Computed values

formula  symmetry  experimental value  method  average volume per atom [Å^3/atom]
Ag3Ga  P-6m2  -  r²SCAN+rVV10  16.7
FeSn2  Fddd  FeSn2 (I4/mcm): volume 18.92 Å³/atom (295 K, diffraction)  r²SCAN  19.7
Ba16TiSn7S32  P1  -  r²SCAN+rVV10  28.6
TiVC2  R-3m  -  LDA  9.1
molybdite (MoO3)  -  volume 12.68 Å³/atom (293 K, diffraction)  r²SCAN+U  13.0
YAu2  I4/mmm  -  r²SCAN+rVV10  20.5
Ca2ZrO4  Pbam  -  r²SCAN  13.2
FeRh5Ga4  P4/mmm  -  r²SCAN+rVV10  13.3
Gd3AlO  P4/mbm  -  r²SCAN  22.2
K2V3O8  P4bm  -  r²SCAN+U  16.0
Y3Zr5N8  R-3m  -  r²SCAN  12.9
epsilon-TaN  P-62m  volume 11.34 Å³/atom (diffraction)  r²SCAN+rVV10  11.3
Ag16Hg7Ge8NbO32  P1  -  r²SCAN  15.1
La2PoI2  P-3m1  -  vdW-DF3-opt2  39.0
In2Si2O7  Fd-3m  In2Si2O7 (C2/m): volume 11.89 Å³/atom (300 K, diffraction)  r²SCAN  9.5
Hg3BeTe4  P-43m  -  r²SCAN+rVV10  31.3
CrFe3B2  Fmm2  -  r²SCAN  9.2
Nb2GaC MAX phase  P63/mmc  -  PBEsol  14.2
Mg16In7SbP8N32  Cm  -  r²SCANh  11.9
K2BeSe2  Ibam  -  r²SCAN  26.7
Na2MnAs2  Ibam  -  r²SCAN  23.9
MoGa31Sb8As24  Cm  -  r²SCAN+rVV10  24.0
KTa(PO4)2  C2/m  -  r²SCAN+rVV10  14.4
MgCd2Se3  Imm2  -  r²SCAN  27.9